With HSE06, we obtain for Ti₂GaN (R-3m, #166) a volume of 12.8 Å³/atom.

With CHGNet 0.3.0 (machine-learned potential), we obtain for Ru4CoIr7 (C2) a volume of 14.0 Å³/atom.

With LAK, we obtain for delafossite CuAlO₂ (R-3m, #166) (-2% [0001] uniaxial strain) a volume of 10.1 Å³/atom. Experimentally, unstrained CuAlO2 (R-3m) has a volume of 10.04 Å³/atom (diffraction).

Calculations on SiSe₂ (Fd-3m, #227) with r²SCAN yield a volume of 48.6 Å³/atom. Experimentally, SiSe2 (Ibam) has a volume of 28.28 Å³/atom (diffraction).

With PBEsol, we obtain for Ba₂Bi₂O₅ (Ima2, #46) a volume of 19.1 Å³/atom.

Calculations on Pb₂Zn₃SnS₆ (P3m1, #156) with r²SCAN (remark: doubtful: it relaxed to a cell whose proportions differ from the given one's by over 8%) yield a volume of 25.0 Å³/atom.

Calculations on CoAg4Cu3 (P3m1) with PBEsol yield a volume of 14.1 Å³/atom.

With HSE12, we obtain for PtSn4 (Ccce) (-0.5% uniaxial strain along [100]) a volume of 23.3 Å³/atom. Measurements on unstrained PtSn4 (Ccce) find a volume of 23.39 Å³/atom (diffraction).

With PBEsol, we obtain for Cu8SiGe3S12 (P1) a volume of 18.5 Å³/atom.

Calculations on MoSSe (Cm, #8) with GFN1-xTB (tight binding) (remark: doubtful: it relaxed to a cell whose proportions differ from the given one's by over 8%) yield a volume of 18.8 Å³/atom.

Calculations on YGe2TaO8 (I-4m2) (+3% uniaxial strain along [001]) with PBEsol yield a volume of 12.1 Å³/atom.

With PBEsol, we obtain for Ca₂LaYAl₄Si₄ (C2/m, #12) a volume of 21.3 Å³/atom.

Calculations on Ba₂PrRuO₆ (P4/mmm, #123) with MACE-MPA-0 (machine-learned potential) yield a volume of 16.4 Å³/atom.

Calculations on Ag4SiGeS6 (Cm) (at 4 GPa) with PET-OMat-S+D3(BJ) (machine-learned potential) yield a volume of 19.4 Å³/atom.

With r²SCAN+D3(BJ), we obtain for CTe2 (P42/mnm) (at 2 GPa) a volume of 30.8 Å³/atom.

Calculations on Hf₆InGaN (F-43m, #216) with PET-OMat-S (machine-learned potential) yield a volume of 19.1 Å³/atom.

Calculations on In₂Al₃N₅ (R3m, #160) with PBEsol yield a volume of 12.4 Å³/atom.

Calculations on Ca2MgNi4Sn3 (P-4m2) with r²SCAN yield a volume of 19.5 Å³/atom.

Calculations on Sc4Ir2Zn (R-3m) with BEEF-vdW yield a volume of 19.4 Å³/atom.

Calculations on Ba₂BiO₃F (P4/nmm, #129) with HSE06 yield a volume of 20.2 Å³/atom.

With PBEsol, we obtain for Cu₂CdIn₂Se₅ (Cm, #8) ((001) in-plane biaxial strain of -0.8%) a volume of 24.7 Å³/atom.

Calculations on Zr3Se2Te4 (P-3m1) with optB88-vdW yield a volume of 29.8 Å³/atom.

With PBEsol, we obtain for PbMn₂F₆ (P-31m, #162) (ferromagnetic (11-20) planes stacked antiferromagnetically) a volume of 15.3 Å³/atom.

With r²SCAN, we obtain for Na₄Li₄HfZrO₈ (P-1, #2) a volume of 11.9 Å³/atom.